compound, space group, functional, remark, result, measured
NaLu2OF5, P1, DFT (r2SCAN), -, bulk modulus K 115 GPa, -
Ta5C2PS2, P3m1, DFT (r2SCAN), -, density ρ 10.98 g/cm³; formation energy with respect to competing phases 22 meV per atom; E_coh per atom 7.36 eV per atom; density of states at the Fermi energy 0.22 per eV per atom, -
GdRh3C, Pm-3m, DFT (r2SCAN), the magnetic order is undecided, magnetic moment per atom 1.40 μB/atom, "saturation moment per atom = 1.402 μB (cubic perovskite, powder, in a saturating field, SQUID magnetometry)"
scheelite-type LiGdW2O8, I-4, r2SCAN+U, -, average volume per atom 12.5 Å3/atom, -
Tl2CaF4, Pbam, hybrid DFT (HSE06), -, computed minimum direct band gap 3.28 eV, -
LiC, Immm, DFT-PBE, -, shear modulus 28 GPa; elastic modulus (E) 70 GPa, -
Rb2KAuO2, Pnnm, DFT (r2SCAN), -, average volume per atom 24.0 Å3/atom, -
Cs4NiO5, P-1, r2SCAN+U, -, computed minimum direct band gap 0.19 eV, -